Formula, Space group, Functional, Remark, Result, experiment
Ni2SnI6, R3m, r2SCAN+rVV10, -, largest atomic magnetic moment 1.43 μ_B; μ_0M_s 0.00 T; energy by which FM order is favored over the best competing order -3 meV per magnetic atom, -
Ag24GaSi7O32, R3, DFT-r2SCAN, -, largest atomic magnetic moment 0.28 μ_B; μ_0M_s 0.12 T; magnitude of the spin polarisation of the Fermi-level density of states 38 %; energy by which FM order is favored over the best competing order 5 meV per magnetic atom, -
SrFeSi4O10, "P4/ncc, No. 130", r2SCAN+U, the magnetic order is undecided, largest atomic magnetic moment 3.45 μ_B; μ_0M_s 0.21 T; energy by which FM order is favored over the best competing order 0.0 meV per magnetic atom, -
Ba7EuZr2Ti6O24, "R3m, No. 160", DFT-r2SCAN, the magnetic order is undecided, largest atomic magnetic moment 6.71 μ_B; μ_0M_s 0.15 T; energy by which FM order is favored over the best competing order 0.0 meV per magnetic atom, -
Ba3ZnO, "Pnma, No. 62", DFT-r2SCAN, -, largest atomic magnetic moment 0.23 μ_B; μ_0M_s 0.00 T; magnitude of the spin polarisation of the Fermi-level density of states 0.00 %; energy by which FM order is favored over the best competing order -38 meV per magnetic atom, -
TiFeSb, F-43m, DFT-r2SCAN, -, largest atomic magnetic moment 2.06 μ_B; μ_0M_s 0.21 T; magnitude of the spin polarisation of the Fermi-level density of states 85 %, -
TaV4S8, Cm, DFT-r2SCAN, -, largest atomic magnetic moment 2.00 μ_B; μ_0M_s 0.00 T; energy by which FM order is favored over the best competing order -48 meV per magnetic atom, -
In2Zr5Te8, C2/m, r2SCAN+rVV10, -, largest atomic magnetic moment 0.99 μ_B; μ_0M_s 0.00 T; magnitude of the spin polarisation of the Fermi-level density of states 0.00 %; energy by which FM order is favored over the best competing order -41 meV per magnetic atom, -
NaAgNi2V2O8, "P-1, No. 2", r2SCAN+U+rVV10, -, largest atomic magnetic moment 1.68 μ_B; μ_0M_s 0.00 T; energy by which FM order is favored over the best competing order -26 meV per magnetic atom, -
SrAg7FeV7F48, "C2/m, No. 12", r2SCANh, the magnetic order is undecided, largest atomic magnetic moment 3.35 μ_B; μ_0M_s 0.05 T, -
ThMn2, "P6/mmm, No. 191", r2SCAN+rVV10, -, largest atomic magnetic moment 3.88 μ_B; μ_0M_s 1.28 T; magnitude of the spin polarisation of the Fermi-level density of states 15 %; energy by which FM order is favored over the best competing order 6 meV per magnetic atom, -
Zn35PtTe36, "Pmm2, No. 25", r2SCAN+rVV10, the magnetic order is undecided, largest atomic magnetic moment 0.49 μ_B; μ_0M_s 0.00 T; magnitude of the spin polarisation of the Fermi-level density of states 0.00 %; energy by which FM order is favored over the best competing order -1 meV per magnetic atom, -
Ru2Nb3O10, "P42/mnm, No. 136", DFT-r2SCAN, the magnetic order is undecided, largest atomic magnetic moment 0.31 μ_B; μ_0M_s 0.07 T; magnitude of the spin polarisation of the Fermi-level density of states 100 %; energy by which FM order is favored over the best competing order 3.2 meV per magnetic atom, -
Lu3Co34Ga33, "P4/m, No. 83", DFT-r2SCAN, the magnetic order is undecided, largest atomic magnetic moment 0.91 μ_B; μ_0M_s 0.00 T; magnitude of the spin polarisation of the Fermi-level density of states 0.00 %, -
Be2FeAl3O8, P21/m, r2SCAN+U, -, largest atomic magnetic moment 4.00 μ_B; μ_0M_s 0.00 T; energy by which FM order is favored over the best competing order -10 meV per magnetic atom, -
Y5Cu4Zr10N20, "C2/m, No. 12", DFT-r2SCAN, the magnetic order is undecided, largest atomic magnetic moment 0.12 μ_B; μ_0M_s 0.02 T; magnitude of the spin polarisation of the Fermi-level density of states 57 %, -
FePd, "C2/m, No. 12", DFT-r2SCAN, -, largest atomic magnetic moment 3.23 μ_B; μ_0M_s 1.44 T; magnitude of the spin polarisation of the Fermi-level density of states 65 %; energy by which FM order is favored over the best competing order 21 meV per magnetic atom, "FePd (L1_0, P4/mmm): saturation magnetisation 1.382 T (298 K); FePd (P4/mmm): ordered moment 3.01 μB (for Fe, extrapolated from room temperature to 0 K, by neutron diffraction)"
La8Ni3CoO16, "C2/m, No. 12", DFT-r2SCAN, the magnetic order is undecided, largest atomic magnetic moment 2.37 μ_B; μ_0M_s 0.03 T; energy by which FM order is favored over the best competing order -172 meV per magnetic atom, -
FeGaSi, "Pmmm, No. 47", r2SCAN+rVV10, -, largest atomic magnetic moment 1.67 μ_B; μ_0M_s 0.00 T; magnitude of the spin polarisation of the Fermi-level density of states 0.00 %; energy by which FM order is favored over the best competing order -97 meV per magnetic atom, -
Sc3Co7Ni5, "Fm-3m, No. 225", DFT-r2SCAN, -, largest atomic magnetic moment 1.78 μ_B; μ_0M_s 0.72 T; magnitude of the spin polarisation of the Fermi-level density of states 58 %; energy by which FM order is favored over the best competing order 76 meV per magnetic atom, -
Ti2AgC, "P63/mmc, No. 194", DFT-r2SCAN, the magnetic order is undecided, largest atomic magnetic moment 0.11 μ_B; μ_0M_s 0.11 T; magnitude of the spin polarisation of the Fermi-level density of states 32 %, -
Gd20O23(O2)7, C2/m, r2SCAN+rVV10, -, largest atomic magnetic moment 6.84 μ_B; μ_0M_s 0.00 T; energy by which FM order is favored over the best competing order -3 meV per magnetic atom, -
Gd3GaO6, "Cmc21, No. 36", DFT-r2SCAN, the magnetic order is undecided, largest atomic magnetic moment 6.86 μ_B; μ_0M_s 0.00 T; energy by which FM order is favored over the best competing order -3 meV per magnetic atom, -
V6MoS14, "P63/m, No. 176", r2SCAN+D4, the magnetic order is undecided, largest atomic magnetic moment 0.83 μ_B; μ_0M_s 0.17 T; magnitude of the spin polarisation of the Fermi-level density of states 60 %; energy by which FM order is favored over the best competing order 0.6 meV per magnetic atom, -
HfCo3, "Cmcm, No. 63", DFT-r2SCAN, -, largest atomic magnetic moment 1.52 μ_B; μ_0M_s 0.73 T; magnitude of the spin polarisation of the Fermi-level density of states 61 %; energy by which FM order is favored over the best competing order 15 meV per magnetic atom, "HfCo3 (C15, Fd-3m): saturation moment per atom 0.09 μB"
Gd8Si4O19, P1, DFT-r2SCAN, the magnetic order is undecided, largest atomic magnetic moment 6.88 μ_B; μ_0M_s 0.20 T; energy by which FM order is favored over the best competing order -2 meV per magnetic atom, -
Rb2Ce2Ti3O10, "Cmce, No. 64", DFT-HSE06, the magnetic order is undecided, largest atomic magnetic moment 0.94 μ_B; μ_0M_s 0.00 T; energy by which FM order is favored over the best competing order 0.0 meV per magnetic atom, -
Ca2MoH6, "Fm-3m, No. 225", DFT-r2SCAN, -, largest atomic magnetic moment 0.74 μ_B; μ_0M_s 0.23 T; energy by which FM order is favored over the best competing order 20 meV per magnetic atom, -
Co4GaGe3, "R3, No. 146", DFT-r2SCAN, -, largest atomic magnetic moment 0.89 μ_B; μ_0M_s 0.36 T; magnitude of the spin polarisation of the Fermi-level density of states 100 %; energy by which FM order is favored over the best competing order 15 meV per magnetic atom, -
OsTe15O48, "R-3, No. 148", DFT-r2SCAN, the magnetic order is undecided, largest atomic magnetic moment 0.79 μ_B; μ_0M_s 0.03 T; energy by which FM order is favored over the best competing order -1 meV per magnetic atom, -
MgMn3Mo4O16, "P2, No. 3", r2SCAN+U, -, largest atomic magnetic moment 4.11 μ_B; μ_0M_s 0.21 T; energy by which FM order is favored over the best competing order -5 meV per magnetic atom, -
Ag8Mn7PoF48, "P1, No. 1", r2SCAN+U, -, largest atomic magnetic moment 2.47 μ_B; μ_0M_s 0.00 T; energy by which FM order is favored over the best competing order -2 meV per magnetic atom, -